First-principles data

Q: What does r2SCAN give for BaSrZr2O6 (space group P4/mmm) (+2.4% uniaxial strain along [001])?
A: The atomic volume is 14.8 Å^3/atom.

Q: What does PET-OMAD-S+D3(BJ) (machine-learned potential) give for AgClInP (space group #156)?
A: The atomic volume is 24.9 Å^3/atom.

Task: estimate the GFN1-xTB (tight binding) result for Co$_{2}$NiRuSi$_{8}$ (space group #12) (-0.5% (010) biaxial strain).
Answer: atomic volume 14.5 Å^3/atom

Task: estimate the PET-OMAD-S (machine-learned potential) result for beta-MoB (space group Cmcm) (at 10 GPa).
Answer: atomic volume 9.8 Å^3/atom
In the lab, MoB (I41/amd) at ambient pressure shows a volume of 10.23 Å³/atom (diffraction).

Task: estimate the WC result for half-Heusler FeSbTa.
Answer: atomic volume 17.1 Å^3/atom

Task: estimate the PBEsol result for KLi$_{4}$NbO$_{5}$ (space group #2).
Answer: atomic volume 10.8 Å^3/atom

Q: What does r2SCAN give for Ag3Pt (space group Pm-3m) (+2.25% biaxial strain in the (001) plane)?
A: The atomic volume is 16.8 Å^3/atom.

Task: estimate the PBEsol result for CuPt-ordered Ga2PAs (space group R3m).
Answer: atomic volume 21.3 Å^3/atom

Task: estimate the PBEsol result for FeHfKLaO$_{6}$ (space group #216).
Answer: atomic volume 11.8 Å^3/atom

Task: estimate the PET-OMAD-S (machine-learned potential) result for Ag5CdAl2 (space group Pmm2).
Answer: atomic volume 16.6 Å^3/atom

Q: What does RPBE give for RuSi$_{2}$ (space group #225)?
A: The atomic volume is 15.5 Å^3/atom.

Q: What does PBEsol give for GePdPt$_{3}$Si$_{3}$ (space group #6) (-0.5% (010) biaxial strain)?
A: The atomic volume is 15.1 Å^3/atom.

Task: estimate the WC result for C$_{2}$HfSi (space group #186) (pressure: 5 GPa).
Answer: atomic volume 12.8 Å^3/atom

Q: What does PBEsol give for LaSnZn (space group #46) (uniaxial strain ∥ [010]: +1.6%)?
A: The atomic volume is 25.1 Å^3/atom.

Task: estimate the Stillinger-Weber (force field) result for 10H-zinc sulfide (uniaxial strain ∥ [11$\bar{2}$0]: -0.5%).
Answer: atomic volume 19.7 Å^3/atom
As measured, unstrained ZnS (10-layer polytype, P63mc) has a volume of 19.76 Å³/atom (diffraction).

Task: estimate the PBE+D3(BJ) result for orthorhombic BiIr2NbS8 (space group No. 31) ((001) in-plane biaxial strain of +1%).
Answer: atomic volume 20.1 Å^3/atom

Task: estimate the PBE result for InLa$_{2}$O$_{6}$Sc (space group #225).
Answer: atomic volume 14.0 Å^3/atom

Q: What does LDA give for BiGeS$_{4}$Sb (space group #119) (pressure: 6 GPa)?
A: The atomic volume is 21.1 Å^3/atom.

Q: What does PBE give for cubic potassium hexabromorhenate (remark: not the ground state)?
A: The atomic volume is 33.5 Å^3/atom.
As measured, it has a volume of 31.65 Å³/atom (diffraction).

Task: estimate the LDA result for ordered In$_{0.5}$Ga$_{0.5}$P$_{0.5}$Sb$_{0.5}$ (space group #25) (-2.4% (001) biaxial strain).
Answer: atomic volume 25.7 Å^3/atom

Task: estimate the PBEsol result for NiAs-type zirconium monotelluride.
Answer: atomic volume 23.2 Å^3/atom
In the lab, it shows a volume of 22.49 Å³/atom (diffraction).

Task: estimate the MACE-MPA-0 (machine-learned potential) result for ordered GeZr$_{0.5}$Ti$_{0.5}$O$_{3}$ (space group #25).
Answer: atomic volume 13.8 Å^3/atom

Q: What does LDA give for ordered W$_{0.5}$Mo$_{0.5}$Si$_{2}$ (space group #65) (-3% (100) biaxial strain)?
A: The atomic volume is 12.5 Å^3/atom.

Q: What does r2SCAN give for ordered Ge$_{0.4}$Si$_{0.6}$ (space group #12) (-2% (001) biaxial strain)?
A: The atomic volume is 20.5 Å^3/atom.